Computed values

ScAg, (110)-oriented film, about 7 Å thick, with La for the outermost Sc by PBE => work function 2.68 eV
Hf2CSi (space group Pmn2_1), (100) face, 6.4 Å film by r2SCAN (remark: doubtful: it includes the strain energy of another functional's geometry) => surface energy per unit area 2.04 J m-2
SnSi2Ge3 (space group P3m1), Sb substitutional on Sn, 1 in 4 by PBEsol (remark: doubtful) => substitutional energy 0.52 eV
beta-Si3N4, (0001) face, 7.3 Å film by LDA (remark: doubtful: it includes the strain energy of another functional's geometry) => surface energy per unit area 3.12 J m-2 [experiment: Si3N4 (phase not stated): mean surface energy = 1.8 J/m² (clean powder surface)]
BiSbSe2Te (space group P2/m) by PET-OMat-S+D3(BJ) (machine-learned potential) => bulk modulus B 36 GPa [experiment: BiSbSe2Te (alloy, R-3m): bulk modulus = 46.5 GPa (high-pressure X-ray diffraction)]
Pt3Ge2 (space group Cmcm) by PBEsol => theoretical band gap 0.00 eV
InSr3 (space group Fm-3m) by PBE => cell volume per atom 40.6 Å3/atom
Pd4Pt2Si3 (space group Amm2), Zn substitutional on Pd (site 1 of 3), 1 in 16 by LAK => density of states N(E) averaged over approximately EF ± 0.4 eV 0.159 states/eV per atom
monoclinic Ag2CO3, neutral native Ag interstitial, 36-atom cell by PBE => theoretical largest energy gap near the Fermi level 0.273 eV, theoretical highest occupied to lowest unoccupied eigenvalue gap 0.000 eV [experiment: undoped Ag2CO3 (monoclinic, P21/m): band gap = 2.5 eV]
HfSnGeSiO8 (space group Pmmm) by PBE => cell volume per atom 10.9 Å3/atom
ZnSiPAs (space group Cc), (010) face, 3.9 Å film by PBEsol => CBM depth below vacuum 4.36 eV
PbGe (space group F-43m), neutral Pb-site vacancy, 32-atom cell, Pb-rich by PBE (remark: doubtful) => formation energy 0.85 eV